{"formula": "lithium cesium chromate", "sg": "F-43m", "case": "+3% (111) biaxial strain, out-of-plane dimension fixed", "xc": "HSEsol", "computed E_gap [eV]": 4.07}
{"formula": "Ga2ScN3", "sg": "P63mc", "xc": "DFT (r2SCAN)", "computed E_gap [eV]": 2.47}
{"formula": "Al1 As1 B1 Bi1", "sg": "P3m1", "xc": "DFT (PBEsol)", "remark": "doubtful: so small a gap may close between the k-points", "computed E_gap [eV]": 0.07}
{"formula": "antifluorite sodium monoxide", "case": "uniaxial [111] strain of -2.4%", "xc": "B3LYP", "computed E_gap [eV]": 3.72}
{"formula": "N5 Nb3 Ru2", "sg": "R-3m", "xc": "DFT (PBE)", "computed E_gap [eV]": 0.00}
{"formula": "GeSb2Se4", "sg": "I-4m2", "case": "at 1 GPa", "xc": "WC", "computed E_gap [eV]": 0.00}
{"formula": "hafnium(IV) oxide", "sg": "Pbca", "expt.": "HfO2 (amorphous): band gap 5.7 eV (electron energy loss spectroscopy)", "xc": "HSEsol", "computed E_gap [eV]": 5.83}
{"formula": "wurtzite ZnS", "sg": "P63mc", "expt.": "band gap 3.91 eV (2H, 2 K, gap at Gamma)", "xc": "GW (G0W0@PBE)", "computed E_gap [eV]": 3.41}
{"formula": "cubic spinel zinc indate", "case": "(001) plane strained biaxially by +0.5%", "xc": "HSE06@PBE", "computed E_gap [eV]": 2.60}
{"formula": "Ni1 O6 Sr2 Te1", "sg": "I4/m", "expt.": "Ni1 O6 Sr2 Te1 (C2/m): band gap 3.71 eV (powder, 298 K, diffuse reflectance)", "xc": "PW91+U", "remark": "not the ground state", "computed E_gap [eV]": 2.23}
{"formula": "In2GaP3", "sg": "P3m1", "xc": "HSE06@PBE", "computed E_gap [eV]": 1.30}
{"formula": "Ga2 In1 N6 Sc3", "sg": "C2", "xc": "DFT (r2SCAN)", "computed E_gap [eV]": 2.04}
{"formula": "Ba3 Se1 Si1", "sg": "P3m1", "xc": "DFT (PBE)", "computed E_gap [eV]": 0.42}
{"formula": "ordered Cs0.5Rb0.5Cl", "sg": "P-3m1", "case": "(0001) plane strained biaxially by +2%", "xc": "GW (G0W0@PBE)", "computed E_gap [eV]": 7.60}
{"formula": "BaHgO2", "sg": "P3121", "xc": "DFT (r2SCAN)", "computed E_gap [eV]": 2.87}
{"formula": "anatase (titanium(IV) oxide)", "case": "+2% (001) biaxial strain, out-of-plane dimension fixed", "expt.": "unstrained TiO2 (anatase, I41/amd): band gap 3.2 eV (bulk value)", "xc": "PBE0", "computed E_gap [eV]": 4.24}
{"formula": "Cd2 Te3 Zn1", "sg": "I-4m2", "case": "(001) plane strained biaxially by -1%", "xc": "PW91", "computed E_gap [eV]": 0.66}
{"formula": "Ag1 Au2 In1", "sg": "Pmm2", "case": "shear strain of +3.6% between the [001] and [100] directions", "xc": "WC", "computed E_gap [eV]": 0.00}
{"formula": "Al1 As3 Ga1 In1", "sg": "P3m1", "xc": "PBE0", "computed E_gap [eV]": 1.66}
{"formula": "Al1 Ga1 N5 Sc3", "sg": "R3m", "xc": "HSE03", "computed E_gap [eV]": 1.64}
{"formula": "ordered Hf0.5Ti0.5Si2", "sg": "Amm2", "case": "+2.4% axial strain along [100] at fixed cross-section", "xc": "DFT (LDA)", "computed E_gap [eV]": 0.00}
{"formula": "ordered Ge0.25Si0.75", "sg": "R3m", "case": "(0001) plane strained biaxially by +3%", "xc": "GFN1-xTB (tight binding)", "computed E_gap [eV]": 0.28}
{"formula": "hexagonal cadmium(II) telluride", "expt.": "CdTe (P63mc): band gap 1.47 eV (film, UV-Vis absorption)", "xc": "DFT (PBEsol)", "computed E_gap [eV]": 0.51}
{"formula": "K2 Ni1 O2", "sg": "I4/mmm", "case": "(001) plane strained biaxially by -1%", "xc": "PBE+U", "computed E_gap [eV]": 3.13}